{"formula": "Zr4SnC2Se", "sg": "P-6m2", "case": "under biaxial strain of -2.25% in the (0001) plane", "xc": "hybrid DFT (HSE06)", "computed band gap [eV]": 0.00}
{"formula": "Pd3Al5", "sg": "Pmmm", "case": "on the lattice of Ag3Al5", "xc": "DFT (PBEsol)", "density of states within about 0.2 eV of the Fermi level [states/eV per atom]": 0.375}
{"formula": "Ca3Cd", "sg": "Cmcm", "xc": "DFT (r2SCAN)", "volume [Å³ per atom]": 36.4}
{"formula": "LaRuCrSi2", "sg": "I-4m2", "xc": "DFT (PBEsol)", "bulk modulus [GPa]": 126}
{"formula": "Au2AgPd2Zn2", "sg": "C2/m", "case": "in the Au2AgCu2Zn2 lattice", "xc": "hybrid DFT (HSE06)", "computed band gap [eV]": 0.00}
{"formula": "In4Ga3P3As4", "sg": "R3m", "case": "pressurized to 6 GPa", "xc": "hybrid DFT (HSE06)", "computed smallest direct gap [eV]": 1.139}
{"formula": "CdSc4P4Se", "sg": "R3m", "xc": "DFT (r2SCAN)", "density [g/cm³]": 3.102, "mean distance to the nearest neighbour [Å]": 2.556, "lattice constant a [Å]": 4.221, "lattice constant c [Å]": 51.55, "mean distance from the Sc site to its 4 nearest neighbours [Å]": 2.569}
{"formula": "PtPd2Cu9", "sg": "P4/mmm", "case": "uniaxial strain ε = -1% along [100]", "xc": "DFT (r2SCAN)", "lattice constant c [Å]": 11.10, "density [g/cm³]": 10.89, "mean distance to the nearest neighbour [Å]": 2.594, "shortest distance from Pd to its first shell of neighbours [Å]": 2.594, "longest distance from Pd to its first shell of neighbours [Å]": 2.614, "mean transverse strain [%]": 0.422}
{"formula": "wurtzite ZnS", "sg": "P63mc", "case": "started as wurtzite", "xc": "DFT (r2SCAN)", "computed smallest direct gap [eV]": 2.777, "experimental value": "band gap = 3.91 eV (2H, 2 K, gap at Gamma)"}
{"formula": "Zr2NiSi", "sg": "Amm2", "xc": "PBEsol+DMFT", "largest lasting moment of a d shell in the paramagnet [μB]": 0.078, "largest instantaneous moment of a d shell [μB]": 1.048, "mass enhancement of the quasiparticles": 1.079}
{"formula": "Fe5GaAl2", "sg": "P4_2/mmc", "xc": "DFT (PBEsol)", "net magnetic moment [μB per atom]": 0.55}
{"formula": "galena (PbS)", "sg": "Fm-3m", "case": "+0.5% biaxial strain in the (110) plane", "xc": "DFT (r2SCAN)", "lowest optical phonon at the zone centre (negative if imaginary) [cm⁻¹]": 30.25}
{"formula": "WCo", "sg": "Pmma", "xc": "DFT (PBEsol)", "density [g/cm³]": 15.88, "mean distance to the nearest neighbour [Å]": 2.570, "lattice constant a [Å]": 4.244, "lattice constant b [Å]": 2.637, "lattice constant c [Å]": 4.537, "mean distance from the Co site to its 12 nearest neighbours [Å]": 2.613}
{"formula": "C4H12Br4FeAs", "sg": "F-43m", "case": "pressurized to 1 GPa", "xc": "HSE06+D3", "volume [Å³ per atom]": 14.3}
{"formula": "Mg3La3NiPd2", "sg": "P-62m", "xc": "BLYP", "density of states within about 0.2 eV of the Fermi level [states/eV per atom]": 0.791}
{"formula": "wolframite-type scandium orthoniobate", "sg": "P2/c", "xc": "DFT (r2SCAN)", "volume [Å³ per atom]": 11.7}
{"formula": "Pd7Ge2Si2", "sg": "P3m1", "xc": "DFT (r2SCAN)", "volume [Å³ per atom]": 16.0}
{"formula": "BNH5I", "sg": "Cmc2_1", "xc": "HLE17", "onset of strong absorption (10 per μm) [eV]": 5.904, "reflectance at 589 nm [%]": 6.617, "refractive index at 589 nm": 1.693, "extinction coefficient at 589 nm": 0.000, "refractive index at 193 nm": 2.126, "extinction coefficient at 193 nm": 0.307}
{"formula": "Zn2OCl2", "sg": "Fddd", "xc": "DFT (r2SCAN)", "volume [Å³ per atom]": 16.9}
{"formula": "Hf4Se5S3", "sg": "Pm", "case": "Pm ordered phase, 54% dissimilar pairs", "xc": "r2SCAN+D3(BJ)", "formation energy [eV per atom]": -1.67}
{"formula": "GaBi (gallium bismide)", "sg": "I4/m", "xc": "v2-sregTM", "computed band gap [eV]": 0.00}
{"formula": "Y2Zn17", "sg": "R-3m", "case": "under biaxial strain of +1.2% in the (0001) plane", "xc": "MACE-MPA-0 (machine-learned potential)", "energy relative to the unstrained cell [meV/atom]": 2.273, "mean in-plane stress, positive in tension [GPa]": 1.844}
{"formula": "HfTi3O8", "sg": "Immm", "case": "uniaxial strain ε = -0.8% along [100]", "xc": "DFT (r2SCAN)", "volume [Å³ per atom]": 10.9}
{"formula": "Mg3Sc2O6", "sg": "R3m", "xc": "hybrid DFT (HSE06)", "computed band gap [eV]": 4.23}
{"formula": "TlSbP2S6", "sg": "P2_1", "xc": "DFT-LDA", "computed band gap [eV]": 2.12, "experimental value": "band gap = 2.34 eV (powder, diffuse reflectance)"}
{"formula": "BaVO3", "sg": "P2_1/m", "case": "in the SrVO3 lattice", "xc": "PBEsol+DMFT", "computed band gap [eV]": 0.52}
{"formula": "Sr2LaTaO6", "sg": "R-3", "xc": "DFT (r2SCAN)", "volume [Å³ per atom]": 15.3}
{"formula": "RuBC", "sg": "P2_1/m", "xc": "BLYP", "computed band gap [eV]": 0.00}
{"formula": "Hf5Ag3", "sg": "P4/mmm", "case": "in the Hf5Pd3 lattice", "xc": "BEEF-vdW", "density of states within about 0.2 eV of the Fermi level [states/eV per atom]": 0.714}
{"formula": "ZnSiAs2 (zinc silicon diarsenide)", "sg": "I-42d", "case": "in the SnSiAs2 lattice", "xc": "DFT (PBEsol)", "reflectance at 589 nm [%]": 50.68, "refractive index at 589 nm": 3.697, "extinction coefficient at 589 nm": 2.815, "refractive index at 193 nm": 1.015, "extinction coefficient at 193 nm": 2.220, "experimental value": "unstrained ZnSiAs2 (I-42d): refractive index = 3.1 (experimental value quoted from a compilation)"}
{"formula": "In5P4As", "sg": "R-3m", "xc": "DFT (PBEsol)", "volume [Å³ per atom]": 20.8}
{"formula": "WAs", "sg": "P4/nmm", "xc": "DFT (PBEsol)", "bulk modulus [GPa]": 204}